CsRbCa2Sb2 in P4mm; PBE0; calculated E$_{gap}$ 2.8 eV
ordered In$_{0.25}$Al$_{0.75}$Bi in Cm, in the unit cell of InAl$_3$Sb$_4$; GAM; calculated E$_{gap}$ 0.0 eV
V$_2$GaC in R3m; DFT-r2SCAN; calculated E$_{gap}$ 0.0 eV
Cs2ThPbSeS3 in Pm; DFT-r2SCAN; calculated E$_{gap}$ 2.1 eV
CdTiTa in P4/nmm; WC; calculated E$_{gap}$ 0.0 eV
InSiO$_3$ in P$\bar{3}$1m; DFT-HSE06; calculated E$_{gap}$ 3.3 eV
ordered Hg$_{0.4}$Cd$_{0.6}$S$_{0.4}$Te$_{0.6}$ in Imm2, in the unit cell of Hg$_2$Zn$_3$S$_2$Te$_3$; DFT-HSE06; calculated E$_{gap}$ 0.8 eV
wurtzite GaP in P63mc; DFT-HSE06; calculated E$_{gap}$ 2.2 eV; vs measured: GaP (P63mc): band gap = 2.19 eV (nanostructure, film, 10 K, photoluminescence excitation)
ordered K$_{0.5}$Na$_{0.5}$GaSi in P4mm, in the unit cell of KNaAl$_2$Si$_2$; DFT-PBEsol; calculated E$_{gap}$ 0.0 eV
Ca2Nb2O7 in C2/m; DFT-HSE06; calculated E$_{gap}$ 5.7 eV; vs measured: Ca2Nb2O7 (phase not stated): band gap = 4.3 eV (powder)
V$_3$HfCN$_3$ in I4mm; DFT-HSE06; calculated E$_{gap}$ 0.0 eV
TaV$_2$SiC$_4$ in P3m1, at 4.5 gigapascals; DFT (LDA); calculated E$_{gap}$ 0.0 eV
AgPt$_2$Zn$_2$Ga$_2$ in R$\bar{3}$m; DFT (LDA); calculated E$_{gap}$ 0.0 eV
ScMoFe$_4$ in F$\bar{4}$3m; AM05+SOC; calculated E$_{gap}$ 0.0 eV
ordered In$_{0.8}$Ga$_{0.2}$As in I$\bar{4}$, in the unit cell of In$_4$GaP$_5$; DFT-HSE06; calculated E$_{gap}$ 1.2 eV; vs measured: In0.8Ga0.2As (alloy, zinc blende, F-43m): band gap = 0.52 eV (film, 300 K, photoluminescence)
GaAlN2 in R-3m; DFT-PBEsol; calculated E$_{gap}$ 2.0 eV